First-principles data

Calculations on tetragonal sodium niobate [P4/mbm] with CHGNet 0.3.0 (machine-learned potential) yield a volume per atom of 12.5 Å^3/atom. Experiment gives NaNbO3 (Pbcm) a volume of 11.89 Å³/atom (diffraction).

With DFT (PBE), we obtain for DyFeGe [Pnma] a volume per atom of 18.1 Å^3/atom.

With DFT (PBE), we obtain for In2GaAlAs4 [Cm] a volume per atom of 26.4 Å^3/atom.

With DFT (PBE), we obtain for Ti11VO24 [Pmm2] a volume per atom of 12.9 Å^3/atom.

With DFT (PBE), we obtain for L12 Pt3Mn (ferromagnetic (001) sheets with alternating magnetization) a volume per atom of 15.1 Å^3/atom. Experimentally, Pt3Mn (Pm-3m) has a volume of 14.80 Å³/atom (diffraction).

With rigid-ion Morse (force field), we obtain for Sr2SnTiO6 [Fm-3m] a volume per atom of 12.7 Å^3/atom.

Calculations on V4Al2CO [P-3m1] with MACE-MPA-0 (machine-learned potential) yield a volume per atom of 13.0 Å^3/atom.

Calculations on Cs4Au6S5 [P31m] (-1% uniaxial strain along [11-20]) with DFT (PBEsol) yield a volume per atom of 32.0 Å^3/atom. Experiment gives unstrained Cs4Au6S5 (P31m) a volume of 32.04 Å³/atom (diffraction).

With PET-OMat-S (machine-learned potential), we obtain for YSc4AlN6 [P4mm] a volume per atom of 11.8 Å^3/atom.

With DFT (PBE), we obtain for InGaAl8As10 [Cm] ((100) biaxial strain, ε = -1%) a volume per atom of 23.8 Å^3/atom.

Calculations on RhCo2Ni [Pmm2] with DFT (PBE) yield a volume per atom of 11.9 Å^3/atom.

With MACE-MPA-0 (machine-learned potential), we obtain for TiTa2NbC4 [Cmmm] ((001) biaxial strain, ε = +0.8%) a volume per atom of 11.1 Å^3/atom.

Calculations on Si2CGe [R3m] with SevenNet-0 (machine-learned potential) yield a volume per atom of 14.8 Å^3/atom.

With PET-OMAD-S (machine-learned potential), we obtain for In3GaP2As2 [Cm] a volume per atom of 25.4 Å^3/atom.

With DFT (PBE), we obtain for PdNiSn2 [Pmn2_1] a volume per atom of 18.8 Å^3/atom.

Calculations on β-tin nitride with MACE-MPA-0+D3(BJ) (machine-learned potential) yield a volume per atom of 16.8 Å^3/atom.

Calculations on PbZnTe2 [R-3m] with DFT (PBE) yield a volume per atom of 29.7 Å^3/atom.

Calculations on CoAgNi [P3m1] with DFT (PBEsol) (remark: doubtful) yield a volume per atom of 12.7 Å^3/atom.

With CHGNet 0.3.0 (machine-learned potential), we obtain for Pb2NbSnO6 [P4/mmm] a volume per atom of 14.1 Å^3/atom.

With SevenNet-l3i5 (machine-learned potential), we obtain for Ca3Ag2 [P4/mbm] a volume per atom of 29.5 Å^3/atom.

With PBE+D3(BJ), we obtain for Sn2TiSe3Te3 [P3m1] a volume per atom of 26.1 Å^3/atom.

With SevenNet-l3i5 (machine-learned potential), we obtain for cubic lead hafnate a volume per atom of 14.4 Å^3/atom. Experiment gives PbHfO3 (Pbam) a volume of 14.12 Å³/atom (diffraction).

Calculations on TiTaNb2Ru4 [Amm2] with DFT (PBEsol) yield a volume per atom of 15.1 Å^3/atom.

Calculations on Ag2PbO2 (silver plumbite) [C2/c] (-3% [100] uniaxial strain) with PET-MAD-S 1.6 (machine-learned potential) yield a volume per atom of 17.6 Å^3/atom. Experimentally, unstrained Ag2PbO2 (C2/c) has a volume of 17.34 Å³/atom (diffraction).

With RPBE, we obtain for Pb2BiAsS6 [C2/m] a volume per atom of 26.3 Å^3/atom.

With MACE-MPA-0 (machine-learned potential), we obtain for NaC (sodium carbide) [I4_1/acd] a volume per atom of 18.0 Å^3/atom. Experimentally, it has a volume of 18.01 Å³/atom (diffraction).

With DFT (PBE), we obtain for V2AuAl4 [Cmcm] a volume per atom of 15.3 Å^3/atom.

With GFN1-xTB (tight binding), we obtain for In2PAs [I-42d] ((100) biaxial strain, ε = +2.4%) a volume per atom of 27.6 Å^3/atom.

With MACE-MPA-0 (machine-learned potential), we obtain for NbCrCN [P3m1] a volume per atom of 9.8 Å^3/atom.

Calculations on Al2GaAs3 [I-4m2] ((110) biaxial strain, ε = +2%) with SCAN yield a volume per atom of 23.2 Å^3/atom.

With DFT (r2SCAN), we obtain for Ru2Rh3CoAl6 [Pmmm] a volume per atom of 12.9 Å^3/atom.

Calculations on Na2O [Pn-3m] with DFT (PBE) yield a volume per atom of 21.9 Å^3/atom. Measurements on Na2O (Fm-3m) find a volume of 14.25 Å³/atom (diffraction).